YNi3Al9 (R32): calculated and measured properties

Debye temperature. Calculations give 599 K with DFT-r2SCAN. Measurements give 566 K (ordered ErNi3Al9 type, rhombohedral, calorimetric, relaxation calorimetry).

Formation energy. Calculations give -0.553 eV/atom with DFT-r2SCAN. In the lab it is -611 kJ/mol, or -0.4871 eV/atom (formation enthalpy, high-temperature direct synthesis calorimetry).